- Ta₂ZnC (R3̄m): PET-OMAD-S (machine-learned potential) lowest optical phonon frequency at Γ (imaginary shown as negative) 124.4 cm⁻¹
- Zn₃TlInSe₆ (R3): r²SCAN atomic volume 26 Å³/atom
- Co₄PdCu (P6̄), on the lattice of Co4NiCu: GGA-PBEsol calculated bandgap 0.0 eV
- La₃Au₂ (I4/mmm): MS1 DOS within ~0.2 eV of EF 0.843 states/eV per atom
- Lu2Ni3MnGe4 (P-4m2): r²SCAN (remark: doubtful) enthalpy of formation -0.6 eV per atom
- Rb₃ReO₄ (Imm2): GGA-PBEsol (remark: doubtful) hole conductivity effective mass (directional harmonic mean) 3.231 m_0
- Fr2SnH6 (P-3m1): PET-MAD-S 1.6+D3(BJ) (machine-learned potential) VRH shear modulus G 8.35 GPa, VRH-averaged elastic modulus E 21.35 GPa, c11 30.21 GPa, c12 14.19 GPa, c13 8.86 GPa, c33 23.28 GPa
- Y₂ScAlN₄ (Pmm2): GGA-PBEsol enthalpy of formation -1.6 eV per atom
- Sr₂MgH₆ (P3̄m1), +2% uniaxial strain along [11-20], other dimensions held: vdW-DF-cx (remark: doubtful) electron effective mass 0.40 m_0
- Fe2Pd5 (C2/c), -2.4% uniaxial strain along [010], other dimensions held: EAM (force field) E_strained − E_unstrained 7.399 meV/atom, uniaxial normal stress (compression negative) -7.247 GPa
- Cu₄Sc₄Se₇S (Imm2), on the lattice of Cu4In4Se7S: AK13 hole conductivity effective mass (directional harmonic mean) 1.233 m_0
- ZrS (P4/nmm), -3% biaxial strain in the (110) plane: LAK atomic volume 18 Å³/atom [measured: unstrained ZrS (P4/nmm): volume = 19.88 Å³/atom (diffraction)]
- NaLiB₂C₂ (P6̄m2), +1% uniaxial strain along [0001]: r²SCAN electron effective mass 0.36 m_0
- Pd₃Co₃Ni (Fmm2), on the lattice of Fe3Co3Ni: GGA-PBEsol calculated bandgap 0.0 eV
- Ag₅Al₄ (Immm), +2.4% biaxial strain in the (010) plane: HSE calculated bandgap 0.0 eV
- Ag₃BiO₄ (I4̄2m), on the lattice of Ag3NbO4: r²SCAN calculated bandgap 0.0 eV